First-principles data

r2SCAN gives Pt6Cu3NiAl6 in I4mm a volume of 14.1 Å³/atom.
PET-MAD-S 1.6+D3(BJ) (machine-learned potential) predicts that GeS4Sn in I-4 has a volume of 25.2 Å³/atom.
HSE06+D3 predicts that BiSbSe2Te in P21/m has a volume of 30.1 Å³/atom.
r2SCAN+D3(BJ) predicts that HfS2Se3TeZr2 in Cm has a volume of 25.6 Å³/atom.
MACE-MPA-0+D3(BJ) (machine-learned potential) gives GaInSTe in P-3m1 a volume of 27.6 Å³/atom.
HSE06+D3 predicts that HSe2Ta in R3m has a volume of 16.9 Å³/atom.
LDA predicts that Sn3Si2 in Imma has a volume of 27.0 Å³/atom.
r2SCAN gives AsLu6S4 in Cmcm a volume of 20.5 Å³/atom.
r2SCAN gives SiTaTi in P4/mbm a volume of 15.7 Å³/atom.
PBEsol predicts that La2Cu4AsP3 in Amm2 has a volume of 16.9 Å³/atom.
LDA gives Ir2Rh in I4/mmm a volume of 13.6 Å³/atom.
PBEsol predicts that LaN4Sm3 in Pm-3m has a volume of 16.1 Å³/atom.
r2SCAN gives AlGa3Ni4Y8 in I4/mmm a volume of 21.1 Å³/atom.
PBEsol predicts that CeGeTi in I4/mmm has a volume of 20.8 Å³/atom.
MACE-MPA-0 (machine-learned potential) predicts that Co6Fe4NiPd5 in P-1 has a volume of 12.9 Å³/atom.
PET-OMat-S (machine-learned potential) predicts that Cu3Au-type Pt3Sn has a volume of 16.7 Å³/atom. Experimentally, it has a volume of 16.00 Å³/atom (diffraction).